Simulation summary

compound	symmetry	system	method	remark	computed band gap E$_g$ [eV]	expt.
MgHg2ZnTe4	P3m1	+3.38% shear strain between [11-20] and [0001]	GW (G₀W₀@r2SCAN)	-	0.84	-
MgScNO	P4/mmm	at 3 GPa	TM	-	0.93	-
ordered W$_{0.25}$Mo$_{0.75}$Se$_2$	No. 187	-	vdW-DF-cx	-	0.80	-
HfRh2Fe	P4/mmm	-	HSE12	not the ground state; doubtful: the cell isn't fully relaxed	0.00	-
CScTeY	No. 187	-	DFT (PBEsol)	-	0.00	-
beryllium oxide (BeO)	No. 176	pressurized to 6 GPa	hybrid DFT (HSE06)	-	8.45	BeO (wurtzite, P63mc) at ambient pressure: band gap 10.59 eV
Cd$_3$Nb	No. 221	at the lattice parameters of NbIr$_3$	WC	-	0.00	-
magnesium telluride (MgTe)	No. 216	-2% equibiaxial strain in (111)	LMBJ	-	3.44	unstrained MgTe (F-43m): band gap 3.5 eV (quoted in the Experimental column of Table 1)
Al$_2$SSe$_2$	No. 44	at the lattice parameters of Ga$_2$SSe$_2$	DD-PBE0	-	3.63	-
SiY$_2$	No. 166	-	hybrid DFT (HSE06)	-	0.00	-
ScInAl2N4	C2/m	+1% biaxial strain in the (001) plane	hybrid DFT (HSE06)	-	3.15	-
N$_6$Sc$_5$Y	No. 164	-	DFT (r2SCAN)	-	0.33	-